| Compound | Symmetry | experiment | Functional | Remark | Result |
|---|---|---|---|---|---|
| Ti<sub>3</sub>Re<sub>2</sub>Au | P4/mmm | - | DFT-r2SCAN | - | formation enthalpy -0.5 eV per atom |
| CaMgSi | Pnma | band gap = 0.26 eV (photoemission) | DFT-PBEsol | - | calculated E<sub>gap</sub> 0.0 eV |
| Sc<sub>5</sub>GeTe<sub>4</sub> | I4/m | - | r2SCAN+rVV10 | - | surface energy of the most stable facet and termination 0.59 J/m² |
| rock-salt MgSe | Fm-3m | MgSe (zinc blende, F-43m): band gap = 4.05 eV (300 K) | G0W0 with the Wannier-Mott model (from r2SCAN) | estimated for the indirect exciton, with the direct one at 4.25 eV, and with the binding by the Wannier-Mott model | calculated optical bandgap at the G0W0/BSE level 3.49 eV |